Calculated properties

fcc cobalt; revPBE; DOS within ~0.2 eV of E<sub>F</sub> 1.163 states/eV per atom; avg. Fermi velocity v<sub>F</sub> 3.760 10⁵ m/s; spin polarisation near the Fermi level -73.45 %; largest atomic spin magnetic moment 1.747 μ_B; vs measured: Co (cubic close-packed (fcc), nanocrystalline, Fm-3m): ordered moment = 1.8 μB (film, 21.6 nm, for Co, 300 K, SQUID magnetometry)
Sr<sub>2</sub>TiCrTe<sub>6</sub> in P-3m1, #164; RPBE; DOS within ~0.2 eV of E<sub>F</sub> 0.567 states/eV per atom; spin polarisation near the Fermi level 9.19 %; largest atomic spin magnetic moment 2.548 μ_B
AgO<sub>2</sub> in Cmcm, #63; vdW-DF; DOS within ~0.2 eV of E<sub>F</sub> 0.808 states/eV per atom
HfZrN<sub>2</sub> in P4/mmm, #123, biaxial ε<sub>∥</sub> = +1.6%, (001) plane; PW91; DOS within ~0.2 eV of E<sub>F</sub> 0.330 states/eV per atom; avg. Fermi velocity v<sub>F</sub> 9.609 10⁵ m/s; energy difference ΔE with respect to the unstrained lattice 10.19 meV/atom; average in-plane normal stress (+ tensile, − compressive) 8.541 GPa
copper diselenide in Pnnm, #58; WC; DOS within ~0.2 eV of E<sub>F</sub> 0.485 states/eV per atom
iron in Fm-3m, #225; DFT-PBEsol (remark: doubtful); DOS within ~0.2 eV of E<sub>F</sub> 1.605 states/eV per atom; avg. Fermi velocity v<sub>F</sub> 3.778 10⁵ m/s; shear modulus (VRH average) 195.5 GPa; VRH Young's modulus 487.5 GPa; c<sub>11</sub> 478.3 GPa; c<sub>12</sub> 242.0 GPa; vs measured: Fe (α, Im-3m): shear modulus = 82 GPa (293 K), Young's modulus = 210 GPa (293 K)
Hf2Ti3CN4 in R-3m; DFT (LDA); DOS within ~0.2 eV of E<sub>F</sub> 0.373 states/eV per atom
LaAuCdCu in F-43m; vdW-DF-cx; DOS within ~0.2 eV of E<sub>F</sub> 0.875 states/eV per atom; avg. Fermi velocity v<sub>F</sub> 4.562 10⁵ m/s
SnReS2Se2 in P-6m2; PBE+D3(BJ); DOS within ~0.2 eV of E<sub>F</sub> 0.567 states/eV per atom
ZrV<sub>3</sub>N<sub>4</sub> in Pm-3m, #221; DFT (LDA); DOS within ~0.2 eV of E<sub>F</sub> 0.815 states/eV per atom
RhAuPb4 in I422; DFT-PBE; DOS within ~0.2 eV of E<sub>F</sub> 0.538 states/eV per atom
CN4Ti4W in #156; DFT (LDA); DOS within ~0.2 eV of E<sub>F</sub> 0.728 states/eV per atom; largest atomic spin magnetic moment 0.000 μ_B
In<sub>4</sub>ISe<sub>2</sub>S in Cm, #8, under 2 GPa; rev-vdW-DF2; DOS within ~0.2 eV of E<sub>F</sub> 0.432 states/eV per atom
Ba<sub>2</sub>AgAuP<sub>2</sub> in P-6m2, #187; DFT-PBE (remark: doubtful); DOS within ~0.2 eV of E<sub>F</sub> 0.067 states/eV per atom
CdCuO2 in P4/nmm; DFT (LDA); DOS within ~0.2 eV of E<sub>F</sub> 0.332 states/eV per atom
PbTi<sub>2</sub>HfO<sub>6</sub> in R32, #155; vdW-DF-cx; DOS within ~0.2 eV of E<sub>F</sub> 0.475 states/eV per atom; spin polarisation near the Fermi level 41.23 %; largest atomic spin magnetic moment 0.623 μ_B
La<sub>2</sub>Sn in P6<sub>3</sub>/mmc, #194; DFT-r2SCAN; DOS within ~0.2 eV of E<sub>F</sub> 1.630 states/eV per atom
CuGaS2 in P3m1; DFT (LDA); DOS within ~0.2 eV of E<sub>F</sub> 0.095 states/eV per atom
Al<sub>2</sub>Ga<sub>2</sub>N<sub>3</sub>As in P3m1, #156; r2SCAN+rVV10; DOS within ~0.2 eV of E<sub>F</sub> 0.124 states/eV per atom
VSnS<sub>2</sub>Se<sub>2</sub> in P3m1, #156, biaxial ε<sub>∥</sub> = +1.6%, (0001) plane; rev-vdW-DF2; DOS within ~0.2 eV of E<sub>F</sub> 0.504 states/eV per atom; spin polarisation near the Fermi level 79.22 %; largest atomic spin magnetic moment 1.236 μ_B; energy difference ΔE with respect to the unstrained lattice 4.337 meV/atom; average in-plane normal stress (+ tensile, − compressive) 1.782 GPa
Mg2Pb in Fm-3m, on the lattice of Mg2Sn; DFT-PBE (remark: doubtful); DOS within ~0.2 eV of E<sub>F</sub> 0.112 states/eV per atom
copper gallium diselenide in Pmn2<sub>1</sub>, #31, biaxial ε<sub>∥</sub> = +1%, (100) plane; DFT-PBEsol; DOS within ~0.2 eV of E<sub>F</sub> 0.050 states/eV per atom; energy difference ΔE with respect to the unstrained lattice 1.234 meV/atom; average in-plane normal stress (+ tensile, − compressive) 0.947 GPa
Li2I3 in R-3c, at 8 GPa; DFT (LDA); DOS within ~0.2 eV of E<sub>F</sub> 0.453 states/eV per atom
W<sub>6</sub>PtAl in Pm-3, #200, biaxial ε<sub>∥</sub> = +1%, (001) plane; DFT-PBE; DOS within ~0.2 eV of E<sub>F</sub> 0.441 states/eV per atom; energy difference ΔE with respect to the unstrained lattice 5.906 meV/atom; average in-plane normal stress (+ tensile, − compressive) 5.975 GPa